Computed values

Crystal & Symmetry & Case & Method & Remark & Result & measured \\
\hline
CaMg2CdO4 & Cmmm & biaxially strained by +3% in the (001) plane & PBEsol & - & orientationally averaged electronic relative permittivity εr,∞ 4.176; orientationally averaged refractive index in the long-wavelength limit 2.043 & - \\
CdLaZnIn2 & I-4m2 & - & HSE06 & - & electronic density of states near the Fermi level (within about 0.2 eV) 0.219 states/eV per atom & - \\
Ir3PtSi4 & P4/mmm & - & PET-OMAD-S (machine-learned potential) & - & bulk modulus K 241 GPa & - \\
TbRu2B2 & I4/mmm & -1.5% [110] uniaxial strain & PBEsol & without LO-TO splitting & maximum zone-center phonon frequency (no LO-TO splitting) 564 cm-1 & - \\
AuCu2SiS4 & I-42m & - & HSEsol+SOC & - & electronic density of states near the Fermi level (within about 0.2 eV) 0.488 states/eV per atom & - \\
SnHfSiGeO7 & P1 & - & HSE03 & - & mean atomic volume 13.2 Å^3/atom & - \\
Co2Ni3Ag & P4/mmm & +0.75% biaxial strain in the (001) plane & rVV10 & - & magnetization M 0.87 Bohr magnetons per atom & - \\
Ca3ZnO4 & Cmmm & -0.8% [001] uniaxial strain & r2SCAN & - & mean atomic volume 12.7 Å^3/atom & - \\
CsK2Br3 & P-3m1 & - & SevenNet-l3i5 (machine-learned potential) & - & shear modulus (VRH average) 5.60 GPa; Young's modulus (Voigt–Reuss–Hill average) 14.55 GPa; stiffness matrix element C11 18.70 GPa; stiffness matrix element C12 6.98 GPa; stiffness matrix element C13 9.88 GPa; stiffness matrix element C33 17.74 GPa & - \\
Ru3Pt2Ni & P4/mmm & biaxially strained by +0.75% in the (100) plane & PBEsol & - & mean atomic volume 13.5 Å^3/atom & - \\
TiNi5 & Cmmm & - & PBEsol & - & mean atomic volume 11.0 Å^3/atom & - \\
MgCdZnSe3 & Imm2 & - & PET-MAD-S 1.6 (machine-learned potential) & - & mean atomic volume 25.9 Å^3/atom & - \\
Zn4GaGe & Pmmm & - & HSE06 & - & electronic density of states near the Fermi level (within about 0.2 eV) 0.275 states/eV per atom & - \\
V3Mo5 & Im-3m & - & r2SCAN & - & electronic density of states near the Fermi level (within about 0.2 eV) 0.522 states/eV per atom; shear modulus (VRH average) 89.25 GPa; Young's modulus (Voigt–Reuss–Hill average) 239.1 GPa; stiffness matrix element C11 436.4 GPa; stiffness matrix element C12 153.9 GPa; stiffness matrix element C44 65.07 GPa & - \\
Ga2TaAsO8 & Cmmm & - & LDA & doubtful: it includes the strain energy of another functional's geometry & formation energy from the elements -2.23 eV/atom & - \\
TiNi2Si & P63/mmc & - & AM05 & - & mean atomic volume 12.2 Å^3/atom & - \\
Ge2Sn5Si & Cmm2 & +3% biaxial strain in (001), no Poisson relaxation & HSE06 & - & electronic density of states near the Fermi level (within about 0.2 eV) 0.050 states/eV per atom; elastic strain energy 19.41 meV atom⁻¹; direction-averaged in-plane stress σip (positive for tension) 3.058 GPa & - \\
VPd3 & Pm-3m & +0.75% uniaxial strain along [111] & r2SCAN+SOC & not the ground state & electronic density of states near the Fermi level (within about 0.2 eV) 1.171 states/eV per atom; max. atomic spin moment ms 1.640 Bohr magnetons; maximum on-site orbital magnetic moment (absolute value) 0.024 Bohr magnetons & - \\
MgScCu2 & P4/mmm & - & PET-OMat-S (machine-learned potential) & - & shear modulus (VRH average) 35.19 GPa; Young's modulus (Voigt–Reuss–Hill average) 90.71 GPa; stiffness matrix element C11 97.56 GPa; stiffness matrix element C12 60.98 GPa; stiffness matrix element C13 55.05 GPa; stiffness matrix element C33 107.0 GPa & - \\
TiV2Mn3 & P4/mmm & - & PET-OMat-S (machine-learned potential) & - & mean atomic volume 12.3 Å^3/atom & - \\
In2Ga6Se7S & P3m1 & +1% biaxial strain in the (0001) plane, other dimensions held & r2SCAN+D3(BJ) & - & elastic strain energy 1.857 meV atom⁻¹; direction-averaged in-plane stress σip (positive for tension) 1.148 GPa & - \\
YPb2SbO6 & C2/m & +1.5% shear, axes [001] and [010] & MACE-MPA-0 (machine-learned potential) & without LO-TO splitting & maximum zone-center phonon frequency (no LO-TO splitting) 677 cm-1 & - \\
ZrGaAl2 & I4/mmm & at 10 GPa & LDA & without LO-TO splitting & maximum zone-center phonon frequency (no LO-TO splitting) 341 cm-1 & - \\
BaAg3Ge & I4mm & - & HISS & - & stiffness matrix element C33 81.69 GPa; stiffness matrix element C44 17.25 GPa; isotropic Poisson ratio (VRH) 0.331; aggregate compressional wave velocity VP 3.326 km s⁻¹; aggregate shear-wave velocity VS 1.671 km s⁻¹; θD from elastic constants 192.5 K & - \\
NaCl-type CaTe & - & - & PBEsol+SOC & - & mean atomic volume 31.2 Å^3/atom & volume 31.93 Å³/atom (diffraction) \\
ScNiZn4 & P-6m2 & - & SCAN & - & electronic density of states near the Fermi level (within about 0.2 eV) 0.475 states/eV per atom & - \\
rutile SnO2 & P42/mnm & +1% biaxial strain in the (100) plane & LDA (VWN) & - & calculated smallest direct gap 0.789 eV & unstrained SnO2 (P42/mnm): band gap 3.6 eV (bulk) \\
B2AsP & P-4m2 & SL with (m, n) = (1, 1) & r2SCAN & - & mean atomic volume 12.6 Å^3/atom & - \\
KICl2 & C2/c & - & r2SCAN+D4 & - & formation energy from the elements -1.35 eV/atom & - \\
Ge3Se2Te & C2/c & - & HSE06 & - & calculated electronic band gap 0.45 eV & - \\
AgInSnTe3Se & P1 & - & MACE-MPA-0+D3(BJ) (machine-learned potential) & - & aggregate shear-wave velocity VS 1.435 km s⁻¹; θD from elastic constants 150.8 K & - \\
Mg3S2Se & R3m & - & HSE06 & - & calculated electronic band gap 3.84 eV & - \\